DFT results

compound & symmetry & system & theory & volume [Å³ per atom] & observed \\
\hline
L12 VRh$_{3}$ & - & -1.5% uniaxial strain parallel to [111] & MACE-MPA-0 (machine-learned potential) & 14 & unstrained VRh3 (Pm-3m): volume = 13.55 Å³/atom (diffraction) \\
CuSnAsTe & R3m, No. 160 & - & LDA & 26 & - \\
Ga$_{2}$AlNP$_{2}$ & I$\bar{4}$m2, No. 119 & -3% uniaxial strain parallel to [001] & PET-OMAD-S+D3(BJ) (machine-learned potential) & 16 & - \\
Bi$_{2}$Te$_{2}$Se & Immm, No. 71 & - & r²SCAN & 35 & - \\